DFT-PBEsol gives hexagonal Sc₂CuSiN₄ (space group No. 187) an enthalpy of formation of -0.8 eV per atom.
DFT-r2SCAN gives Sr2HfZrO6 (space group I4/m) (remark: doubtful) a hole effective mass mh* harmonically averaged over directions of 2.313 mₑ.
DFT-PBE predicts that tetragonal Cs₂SnGeI₆ (space group No. 83) has a hole effective mass mh* harmonically averaged over directions of 0.079 mₑ.
DFT-PBE gives hexagonal La2O3 (space group P-3m1) (+2% uniaxial strain along [0001]) (remark: without LO-TO splitting) an ω_max(Γ) of 421 cm^-1. When unstrained La2O3 (P-3m1) is measured, the highest zone-centre phonon is 408 cm⁻¹ (single crystal, Raman spectroscopy).
DFT-PBE gives m-Li₂ZrO₃ a cell volume per atom of 10 Å³/atom.
DFT-r2SCAN predicts that trigonal LaAlMnO₅ (space group No. 144) has a total magnetic moment per atom of 0.4 Bohr magnetons per atom.
DFT-PBE gives HfTi3O8 (space group Cm) (at 20 GPa) (remark: doubtful) a hole effective mass mh* harmonically averaged over directions of 2.225 mₑ.
vdW-DF predicts that hexagonal LaIr₃Si₂ (space group No. 191) has a cell volume per atom of 18 Å³/atom.
MACE-MPA-0 (machine-learned potential) gives hexagonal ordered FeGe₀.₅Si₀.₅ (space group No. 187) a frequency of the lowest Γ-point optical mode (negative values denote imaginary frequencies) of 92.56 cm^-1.
DFT-HSE06 predicts that tetragonal NbCrN₂ (space group No. 123) (+1.5% axial strain in the [100] direction) has a maximum spin magnetic moment on a single atom of 2.990 μ_B.
PET-OMAD-S (machine-learned potential) predicts that orthorhombic VWN₂ (space group No. 44) (-2% (010) biaxial strain) has a cell volume per atom of 9 Å³/atom.
PET-OMat-S (machine-learned potential) gives R-Nb₂O₅ (+2% axial strain along [100] at fixed cross-section) an energy difference ΔE with respect to the unstrained lattice of 4.574 meV atom⁻¹ and a uniaxial stress (tension positive) of 4.954 GPa.
DFT-PBE predicts that wurtzite InAs (space group P63mc) has a frequency of the lowest Γ-point optical mode (negative values denote imaginary frequencies) of 38.72 cm^-1.
GFN1-xTB (tight binding) gives monoclinic In₆GaAlN₈ (space group No. 6) a frequency of the lowest Γ-point optical mode (negative values denote imaginary frequencies) of 48.18 cm^-1.
DFT (LDA) gives HgS (space group P63mc) a cell volume per atom of 25 Å³/atom. As measured, HgS (F-43m) has a volume of 25.05 Å³/atom (diffraction).
MACE-MPA-0 (machine-learned potential) gives monoclinic In₄Ga₂P₃As₃ (space group No. 8) a Hill shear modulus of 27.23 GPa, an aggregate Young's modulus Y (VRH) of 71.20 GPa, a ν_VRH of 0.307, a Vickers hardness (empirical model) of 4.112 GPa, a longitudinal wave velocity of the polycrystalline aggregate of 4.491 km/s and an isotropic aggregate VS of 2.368 km/s.
EAM (force field) gives L12 Fe3Pt (space group Pm-3m) a Hill shear modulus of 36.02 GPa, an aggregate Young's modulus Y (VRH) of 100.5 GPa, a C11 of 170.1 GPa, a C12 of 153.4 GPa, a C44 of 84.20 GPa and a ν_VRH of 0.395.
PET-OMat-S+D3(BJ) (machine-learned potential) predicts that In2TeSe (space group R3m) has a Hill shear modulus of 14.12 GPa, an aggregate Young's modulus Y (VRH) of 35.62 GPa, a C11 of 55.54 GPa, a C12 of 19.86 GPa, a C13 of 11.42 GPa and a C33 of 35.38 GPa.
DFT (LDA) predicts that monoclinic HfNb₂TiC₄ (space group No. 12) (-1.5% (100) biaxial strain) has an average DOS within approximately ±0.2 eV of the Fermi level of 0.315 states/eV per atom, an energy difference ΔE with respect to the unstrained lattice of 9.595 meV atom⁻¹ and an average in-plane stress (tensile positive) of -9.614 GPa.
MACE-MPA-0 (machine-learned potential) predicts that tetragonal AuCuFe₂Sb₂ (space group No. 115) (remark: without LO-TO splitting) has an ω_max(Γ) of 182 cm^-1.
DFT-HSE06 predicts that orthorhombic SiO₂ (space group No. 33) (+2.4% axial strain in the [001] direction) has a calculated smallest valence-to-conduction band gap at the same k-point of 7.401 eV. In the lab, unstrained SiO2 (P42/mnm) shows an optical gap of 8.75 eV (single crystal, 290 K, optical absorption threshold).
DFT (LDA) predicts that orthorhombic Ca₃Mn₂O₇ (space group No. 63) (-1.2% (001) biaxial strain) has a total magnetic moment per atom of 0.5 Bohr magnetons per atom.
DFT-PBEsol gives half-Heusler ScAuSn (-1.5% axial strain in the [001] direction) an energy difference ΔE with respect to the unstrained lattice of 1.535 meV atom⁻¹ and a uniaxial stress (tension positive) of -1.491 GPa.
PET-OMat-S (machine-learned potential) predicts that AlTaO4 (space group I41md) (+3% biaxial strain in the (001) plane) has a cell volume per atom of 11 Å³/atom. Experimentally, unstrained AlTaO4 (C2/m) has a volume of 11.73 Å³/atom (diffraction).